Q: What does r2SCAN+rVV10 give for Na2TeO3 (P21/c)?
A: The highest hole effective mass in any crystal direction is 7.00 m_e, the separation ΔE between the top valence band and the next lower band at the hole band edge is 0.20 eV, the minimum CB to CB+1 separation ΔE_min around the CBM is 0.14 eV, the minimum splitting between the top two valence bands near the VBM is 0.00 eV, the absolute CBM offset between spin channels is 0.00 eV and the energy separation between the VBM and the opposite-spin valence band edge is 0.00 eV.

Task: estimate the r2SCAN, of the electrons alone, at long wavelengths result for Ba2TiO4 (Cmcm).
Answer: index of refraction 2.152 and optical anisotropy Δn 0.037
Measurements on Ba2TiO4 (P21/c) find a refractive index of 1.954 (at 589 nm, greatest principal value).

Q: What does r2SCAN meta-GGA give for InGeTe3 (R-3)?
A: The conduction-band effective mass is 0.34 m_e.

Q: What does HSE06 hybrid DFT give for Ag3AuTe2 (I4132)?
A: The computed minimum direct energy gap is 0.59 eV.
In experiments on it, the band gap is 0.58 eV (cubic petzite, powder, 300 K, UV-Vis-NIR diffuse reflectance).

Task: estimate the DFT (PBEsol) result for NbMoN (P4/nmm).
Answer: e-ph-limited resistivity at room temperature, minimised over current direction 9.25 micro-ohm cm, maximum-to-minimum directional resistivity ratio 4.53, ρph(77 K) from Ziman's resistivity formula 1.39 micro-ohm cm, temperature coefficient of resistivity (TCR) due to electron-phonon scattering at room temperature 0.40 % per K, electron momentum relaxation time at room temperature (Drude model) 12.2 fs and PBEsol plasma energy 5.65 eV

Q: What does r2SCAN+rVV10 give for B19 AuCd?
A: The net magnetization is 0.0 Bohr magnetons per atom.

Q: What does a fit to the RPA's screening (on r2SCAN's bands) give for SrH2 (Fm-3m)?
A: The screening parameter is 1.20 Å⁻¹.

Task: estimate the r2SCAN meta-GGA result for germanium dibromide (P-3m1).
Answer: volume per atom 31 Å3/atom
As measured, GeBr2 (P21/c) has a volume of 30.49 Å³/atom (diffraction).

Q: What does G0W0@r2SCAN (with r2SCAN's spin-orbit coupling added) give for RbBa₄Bi₃O (I4/mcm)?
A: The computed lowest direct G₀W₀ quasiparticle gap including SOC is 1.58 eV and the computed difference between the direct and fundamental band gaps (G0W0+SOC) is 0.08 eV.

Q: What does G0W0@r2SCAN (with r2SCAN's spin-orbit coupling added) give for Li2HgO2 (I4/mmm)?
A: The computed lowest direct G₀W₀ quasiparticle gap including SOC is 2.27 eV and the computed difference between the direct and fundamental band gaps (G0W0+SOC) is 0.04 eV.

Task: estimate the r2SCAN meta-GGA result for AgNO₃·H₂O (C2).
Answer: computed minimum direct energy gap 2.94 eV

Task: estimate the r2SCAN+D4 result for CuC₄N₃ (P1).
Answer: static dielectric constant 5

Task: estimate the r2SCAN meta-GGA result for Ca₃Ni₆RuB₂ (R-3m).
Answer: total solar absorptance of a smooth, flat surface 40 %, −ε′/ε″ (633 nm) 0.43, reflectance at 633 nm 60 %, visible light transmittance of a film 10 nm thick 31 % and difference in reflectivity between polarization directions at a wavelength of 633 nm 8 points

Task: estimate the a calculation of effective masses (r2SCAN on HSE06's structure, without spin-orbit coupling) result for SrAcAlSnO₆ (R3).
Answer: mean hole effective mass mh* 1.82 m_e, conduction-band density of states effective mass 0.39 m_e, effective electron mass mn* in the direction of lowest mass 0.37 m_e, heaviest principal electron mass 0.40 m_e, splitting between the lowest and next conduction bands at the conduction band minimum 1.51 eV and DOS effective mass md* for holes 5.24 m_e

Task: estimate the r2SCAN meta-GGA result for MgCdO₂ (Pna2₁).
Answer: conduction-band effective mass 0.30 m_e

Task: estimate the vdW-DF-cx result for CaPbS₂ (I4₁/amd).
Answer: formation energy per atom -1.4 eV atom⁻¹